## FePS4 in C2/m, on the lattice of FePSe4
DFT-HSE06 results
maximum local spin moment: 1.349 μ_B

## plutonium triiodide, 2D form
PBEsol+U results
maximum local spin moment: 5.132 μ_B

## Cs2MnF2Br4 in I4/mmm
DFT-HSE06 results
maximum local spin moment: 3.256 μ_B

## RuF2I2 in Cmmm
HISS results
remark: not the ground state
maximum local spin moment: 1.463 μ_B

## VW3O8 in Immm, -2.4% uniaxial strain along [001]
DFT-HSE06 results
maximum local spin moment: 1.836 μ_B

## V2AgO6 in P-1, at 6 GPa
DFT-PBEsol results
maximum local spin moment: 0.000 μ_B

## TiNiGe in P-6m2, on the lattice of TiIrGe
DFT-r2SCAN results
remark: doubtful
maximum local spin moment: 0.132 μ_B

## KNiGaF6 in P312
BEEF-vdW results
maximum local spin moment: 1.702 μ_B

## Ba2LaRuO6 in R-3
WC results
maximum local spin moment: 1.966 μ_B
measured: Ba2LaRuO6 (P-1): ordered moment 1.96 μB (powder, for Ru, neutron diffraction)

## SrRuTeO6 in P312, -1.5% biaxial strain in the (0001) plane
DFT-r2SCAN results
maximum local spin moment: 1.287 μ_B
E_strained − E_unstrained: 5.917 meV/atom
mean biaxial stress (tension positive): -4.486 GPa

## CsRbReO4 in I-4
WC results
maximum local spin moment: 0.264 μ_B

## Rb2FeF5 in P4/mmm
TASK results
maximum local spin moment: 4.340 μ_B
measured: Rb2FeF5 (Pnma): ordered moment 3.5 μB (for Fe, 0 K, neutron diffraction)

## RbKMoCl4Br2 in C2, -2.4% uniaxial strain along [001]
DFT-HSE06 results
maximum local spin moment: 1.524 μ_B

## double perovskite Ba2CuOsO6, -4.5% biaxial strain in the (001) plane, other dimensions held
DFT-HSE06 results
remark: doubtful: the run may have ended in a false, metastable or unconverged electronic or spin state
maximum local spin moment: 1.355 μ_B

## HfTiVSe6 in Cm, +3% uniaxial strain along [010], other dimensions held
HSE06+D3(BJ) results
maximum local spin moment: 1.755 μ_B

## Zn2CrAl3O8 in R-3m
DFT-r2SCAN results
maximum local spin moment: 2.875 μ_B